zinc tin fluoride (ZnSnF6) [Pm, #6]; SevenNet-0+D3(BJ) (machine-learned potential); average volume per atom 13.1 Å3/atom [lab value: ZnSnF6 (R-3): volume 13.55 Å³/atom (diffraction)]
ScSbTe3 [Cm, #8], P = 1 GPa; PBE+D3(BJ); theoretical Eg^dir 0.444 eV
AgSrN [P42/mmc]; DFT-PBE; incompressibility 68 GPa
Al4As3Sb [Pmm2, #25], -2.4% biaxial strain parallel to (100), zero out-of-plane strain; PET-MAD-S 1.6 (machine-learned potential); strain energy per atom 13.92 meV per atom; mean in-plane stress (negative in compression) -4.001 GPa
P-AuBr, -3% uniaxial strain parallel to [100]; PBE+D3(BJ); length of lattice vector c 12.46 Å; crystal density 8.463 g/cm3; average nearest-neighbour interatomic distance 2.489 Å; minimum distance from Br to its nearest neighbors 2.489 Å; distance from bromine to the furthest atom in its first coordination sphere 2.489 Å; average lateral strain 1.258 % [lab value: unstrained AuBr (P42/ncm): a = 4.296, c = 12.146 Å (diffraction); unstrained AuBr (phase not stated): density 7.9 g/cm³]
HfGe2SiO8 [Pmmm, #47]; DFT-PBE; conduction-band effective mass 0.30 m_e
potassium niobium vanadium selenide (K6NbVSe8) [R3, #146]; DFT-PBEsol; heat of formation -1.03 eV/atom
cobalt zinc oxide (CoZnO2) [P3m1, #156], ISPIN = 1; DFT-PBE (remark: doubtful: it includes the strain energy of another functional's geometry); total energy with respect to the ferromagnetically initialised solution 728.2 meV per Co atom
gamma-TiCu; DFT-PBE; density of states N(E) averaged over approximately EF ± 0.2 eV 0.617 states/eV per atom; Fermi-surface average of vF 3.643 10⁵ m/s; E − E(CuPt-type) -247.1 meV per atom
B1 LaAs, +1% uniaxial strain parallel to [110]; DFT-PBE (remark: doubtful); density of states N(E) averaged over approximately EF ± 0.2 eV 0.102 states/eV per atom
cubic perovskite KCdF3; PBE+D4; lowest optical-branch frequency at the BZ center (negative for an imaginary mode) -29.82 cm⁻¹; mean high-frequency relative permittivity 2.292; n_avg (long-wavelength limit, mean over directions) 1.514; ne − no 0.000 [lab value: KCdF3 (Pnma): refractive index 1.46 (at 589 nm)]
LaNiAsO [P4/nmm, #129], P = 4 GPa; DFT-PBEsol; theoretical energy gap 0.00 eV [lab value: LaNiAsO (ZrCuSiAs type, P4/nmm) at ambient pressure: band gap 0 eV (a metal, no gap)]
cobalt gallium aluminum oxide (Co2GaAlO5) [P63/mmc, #194]; PBE+U; largest local magnetic moment (spin contribution) 2.690 Bohr magnetons
GeSnO4 [P21/c, #14], (001) biaxial strain, ε = -0.8%; DFT-PBE; lowest optical-branch frequency at the BZ center (negative for an imaginary mode) 127.3 cm⁻¹
Si4C3Ge [Pmm2, #25]; rev-vdW-DF2; average volume per atom 13.8 Å3/atom
NbWS2Se2 [Pm, #6]; PBE+D3(BJ); theoretical energy gap 0.00 eV